Calculated properties

Task: estimate the HSE03 result for BaBeS₂ (barium beryllium sulfide) (P3m1).
Answer: computed direct band gap 2.776 eV

Q: What does rev-vdW-DF2 give for ZrPtS2Se2 (P-3m1)?
A: The heat of formation is -0.93 eV per atom.

Task: estimate the DFT-PBEsol result for WC-type molybdenum mononitride (P6̄m2) (-3% (0001) biaxial strain).
Answer: electronic DOS in a window of about ±0.2 eV centered on the Fermi energy 0.511 states/eV per atom, average v_F 6.848 10⁵ m/s, total energy per atom referenced to zero strain 41.41 meV atom⁻¹ and mean in-plane normal stress in the tension-positive convention -23.26 GPa

Task: estimate the DFT (LDA) result for AgSb₃ (silver antimonide) (Pm3̄m) (in the unit cell of AgBi₃) (remark: doubtful).
Answer: average v_F 5.567 10⁵ m/s

Q: What does DFT-PBEsol give for ordered Sc₀.₅In₀.₅N (Cm) (-1.2% [100] uniaxial strain)?
A: The a is 13.93 Å, the unit-cell edge length b is 3.245 Å, the unit cell dimension c is 6.462 Å, the density is 6.577 g/cc, the average nearest-neighbor distance ⟨d_NN⟩ is 2.229 Å and the minimum distance from In to its nearest neighbors is 2.249 Å.

Task: estimate the optB88-vdW result for Li4MnCo3O8 (R-3m) (-3% biaxial strain in the (0001) plane) (remark: doubtful: the average over energy may be far from the value at the Fermi level itself, and can even change the other way).
Answer: spin polarization ratio near the Fermi energy -76.33 %

Task: estimate the DFT-r2SCAN result for PbSiC₂ (P3m1).
Answer: C33 356.8 GPa, C44 77.60 GPa, polycrystalline Poisson's ratio ν (Hill average) 0.225, longitudinal sound velocity v_l (polycrystalline) 6.013 km/s, aggregate shear-wave velocity V_S 3.581 km/s and Debye temperature (elastic) 488.3 K

Q: What does DFT-PBE give for 4H-SiC (P63mc) (+2% biaxial strain in the (0001) plane)?
A: The V/N is 10.9 A^3/atom.
In experiments on unstrained SiC (27-layer polytype, R3m), the volume is 10.34 Å³/atom (diffraction).

Q: What does DFT (LDA) give for GeCN2O (P21)?
A: The computed energy gap is 3.77 eV.

Task: estimate the PET-MAD-S 1.6 (machine-learned potential) result for TiSc₂SiO₇ (Cm) (-3.6% (001) biaxial strain).
Answer: total energy per atom referenced to zero strain 24.91 meV atom⁻¹ and mean in-plane normal stress in the tension-positive convention -9.447 GPa

Task: estimate the PBE+D3(BJ) result for AsTaF₈ (Cmmm) (remark: doubtful).
Answer: hole eff. mass (directional harmonic avg.) 2.692 m_e

Task: estimate the PBE+D3(BJ) result for Mo₂W₂Se₇Te (P3m1) (-1.5% (0001) biaxial strain).
Answer: hole eff. mass (directional harmonic avg.) 1.750 m_e, total energy per atom referenced to zero strain 6.666 meV atom⁻¹ and mean in-plane normal stress in the tension-positive convention -3.485 GPa

Q: What does MACE-MPA-0 (machine-learned potential) give for Cr₂MoO₉ (chromium molybdenum oxide) (P4/mmm) (remark: without LO-TO splitting)?
A: The top zone-centre optical mode is 756 cm^-1.

Q: What does DFT-r2SCAN give for Li5NCl2 (R-3m) (-1.5% uniaxial strain along [1-100])?
A: The static k value is 9.5.

Q: What does DFT-PBEsol give for Mg3CTe (Pm-3m) (remark: doubtful)?
A: The average ε_∞ is 12.06.

Q: What does DFT-PBE give for InAlAsSb (R3m) (remark: without LO-TO splitting)?
A: The top zone-centre optical mode is 331 cm^-1.

Task: estimate the DFT-HSE06 result for a sheet of GeSSe (ΔL/L_0 = +2.4% along the in-plane direction orthogonal to a shortest lattice vector, other dimensions clamped).
Answer: computed direct band gap 1.389 eV

Task: estimate the DFT-PBE result for cobalt trifluoride (R3̄c) (remark: doubtful).
Answer: magnetic moment per atom 0.53 μB per atom

Task: estimate the DFT-PBE result for TiVB (titanium vanadium boride) (Pnma).
Answer: largest local spin magnetic moment μ_spin 0.000 Bohr magnetons

Q: What does DFT (LDA) give for argutite (germanium dioxide) (external pressure of 4 GPa)?
A: The relative change in volume ΔV/V_0 is -1.546 %.

Task: estimate the DFT-r2SCAN result for a sheet of CoClBr (remark: doubtful).
Answer: electron affinity 5.09 eV

Q: What does PBE+U give for GdCrB₄ (gadolinium chromium boride) (Pbam)?
A: The magnetic moment per atom is 0.00 μB per atom.

Task: estimate the DFT-r2SCAN result for AlAsO4 (P3121) (on the lattice of AlPO4).
Answer: computed energy gap 4.99 eV

Task: estimate the rSCAN result for the Au-Co-Sn compound Au₂CoSn (Fm3̄m).
Answer: magnetic moment per atom 0.52 μB per atom